First-principles data

When CsZnTlF4 [I4mm, No. 107] (+1% strain applied along the [001] axis) is calculated with DFT-PBEsol, the V/N is 18 Å^3/atom.
When MoTa2VC2 [Pm, No. 6] is calculated with DFT-PBEsol, the V/N is 13 Å^3/atom.
We ran HSEsol on In4NAs3 [Amm2] and found that its V/N is 24 Å^3/atom.
We ran DFT (LDA) on strontium telluride (SrTe) [P6_3/mmc, No. 194] (at 4.5 GPa) and found that its V/N is 32 Å^3/atom.
When ScZrRuCo [P4mm, No. 99] (under biaxial strain of -2.4% in the (100) plane) is calculated with DFT-PBEsol, the V/N is 15 Å^3/atom.
We ran hybrid DFT (HSE06) on Al5N3As2 [Cm, No. 8] and found that its V/N is 14 Å^3/atom.
We ran r2SCAN+D3(BJ) on Ba2AgAs [Fm-3m] and found that its V/N is 32 Å^3/atom.
When Hf2TiS3Se3 [R3] is calculated with DFT (LDA), the V/N is 21 Å^3/atom.
We ran PET-OMAD-S (machine-learned potential) on CuSiAsTe [R3m, No. 160] and found that its V/N is 23 Å^3/atom.
We ran vdW-DF2 on BaLuO6Br [P312, No. 149] (at 6 GPa) and found that its V/N is 16 Å^3/atom.
When SrNiAuCd [R3m] (+4.5% biaxial strain in the (11-20) plane) is calculated with SevenNet-l3i5 (machine-learned potential), the V/N is 25 Å^3/atom.
We ran MACE-MPA-0+D3(BJ) (machine-learned potential) on YGaO3 [Pcca, No. 54] and found that its V/N is 13 Å^3/atom.
We ran DFT-PBEsol on Mg3ZnO4 [R-3m, No. 166] (+1.6% strain applied along the [1-100] axis) and found that its V/N is 10 Å^3/atom.
We ran PET-MAD-S 1.6 (machine-learned potential) on MgCuAl [I4mm, No. 107] and found that its V/N is 16 Å^3/atom.
We ran DFT-PBEsol on AuIn2AsTe2 [I-4m2, No. 119] and found that its V/N is 31 Å^3/atom.
We ran optB88-vdW on lithium aluminate (LiAlO2) [I-42d, No. 122] and found that its V/N is 10 Å^3/atom. Experiment gives LiAlO2 (P41212) a volume of 10.43 Å³/atom (345 K, diffraction).
When cobalt digermanide (CoGe2) [Fm-3m, No. 225] is calculated with SCAN, the V/N is 14 Å^3/atom.
We ran mBEEF on ScHfIrCu [F-43m, No. 216] and found that its V/N is 17 Å^3/atom.
When potassium hydrosulfide (KHS) [P2_1/m, No. 11] (under biaxial strain of +2.4% in the (001) plane) is calculated with DFT (r2SCAN), the V/N is 24 Å^3/atom.
When ZrNbWAl9 [Fmm2] is calculated with DFT-PBEsol, the V/N is 16 Å^3/atom.
We ran hybrid DFT (HSE06) on AlSb3S2Se4 [Cm] and found that its V/N is 38 Å^3/atom.
We ran DFT (r2SCAN) on Be2Mg2Se3Te [R3m, No. 160] (-2% strain applied along the [1-100] axis) and found that its V/N is 23 Å^3/atom.
When NiSi2P3 [Imm2, No. 44] is calculated with DFT (r2SCAN), the V/N is 17 Å^3/atom.
We ran DFT-PBEsol on In2GaAlSb3As [P1, No. 1] (under biaxial strain of +1% in the (001) plane) and found that its V/N is 30 Å^3/atom.